Simulation summary

Task: estimate the DFT (r2SCAN) result for a neutral Ni-on-Ga antisite defect (Ni<sub>Ga</sub>) (4-fold site) in La<sub>2</sub>Ni<sub>4</sub>InGa<sub>3</sub> intermetallic (space group No. 115) (30-atom cell).
Answer: density of states within about 0.4 eV of the Fermi energy 0.746 states/eV per atom

Task: estimate the r²SCAN+rVV10 result for Sn at the In position (Sn<sub>In</sub>) (site 5 of 6) in In<sub>6</sub>PAs<sub>2</sub>Sb<sub>3</sub> (space group No. 1) (1 in 12) (remark: doubtful).
Answer: substitution energy 0.8 eV

Q: What does DFT-PBEsol give for Tl<sub>2</sub>HgSiTe<sub>4</sub> (space group No. 121)?
A: The a-axis lattice constant is 8.326 Å, the lattice parameter c is 6.985 Å, the volumetric mass density is 7.872 g/cm³, the average nearest-neighbor distance is 2.809 Å and the minimum nearest-neighbour distance is 2.552 Å.
Measurements on Tl2HgSiTe4 (I-42m) find a = 8.393, c = 7.04 Å (powder, X-ray diffraction) and a density of 7.687 g/cm³ (tetragonal, X-ray density).

Q: What does HSE03 give for the (001) face of Au<sub>5</sub>Cu<sub>2</sub> intermetallic (space group No. 15) (10.9 Å film) (remark: doubtful: it includes the strain energy of another functional's geometry)?
A: The surface energy σ is 1.0 J m⁻².